Simulation summary

cubic double perovskite Ba<sub>2</sub>ZnWO<sub>6</sub> was studied in PBE0, where its ion-clamped dielectric constant equals 4.29. jamesonite (Pb<sub>4</sub>FeSb<sub>6</sub>S<sub>14</sub>) (on the r2SCAN structure) was studied in PBEsol+U (remark: on the structure from r²SCAN), where its ion-clamped dielectric constant equals 11.9. BaMnO<sub>3</sub> (barium manganese oxide) in P6<sub>3</sub>mc was studied in revPBE, where its ion-clamped dielectric constant equals 5.45. seligmannite PbCuAsS<sub>3</sub> was studied in PBE+D3, where its ion-clamped dielectric constant equals 10.3. Within r²SCAN+rVV10 with independent particles and r²SCAN+rVV10's gap, hexagonal GaS (on the r2SCAN+rVV10 structure) is found to have an ion-clamped dielectric constant of 6.62. In experiments on it, the electronic permittivity is 5.3 (hexagonal, along c). rhombohedral PrAlO<sub>3</sub> was studied in PBE0, where its ion-clamped dielectric constant equals 4.09. B1 KBr was studied in HSEsol, where its ion-clamped dielectric constant equals 2.47. Experimentally, it has an electronic permittivity of 2.3. perovskite KMgF3 in Pm-3m was studied in r²SCAN+D3, where its ion-clamped dielectric constant equals 2.03. Measurements on KMgF3 (Pm-3m) find an electronic permittivity of 2.04 (cubic perovskite). Within r²SCANh, 1T-ZrS<sub>2</sub> is found to have an ion-clamped dielectric constant of 6.89. Experiment gives it an electronic permittivity of 9.23 (CdI2 type, in the basal plane, 298 K, infrared reflectance). Within PBEsol+U, green phase BaEr<sub>2</sub>CuO<sub>5</sub> (on the r2SCAN structure) (remark: on the structure from r²SCAN) is found to have an ion-clamped dielectric constant of 5.17. c-In<sub>2</sub>O<sub>3</sub> was studied in B3LYP, where its ion-clamped dielectric constant equals 4.15. Experiment gives it an electronic permittivity of 4.5. rutile MnF2 in P42/mnm was studied in PBEsol+U (remark: on the crystal relaxed again in that, with a U of 3.9 eV on Mn), where its ion-clamped dielectric constant equals 2.48. Experiment gives MnF2 (P42/mnm) an electronic permittivity of 2.25 (rutile, single crystal, along c, infrared reflectivity).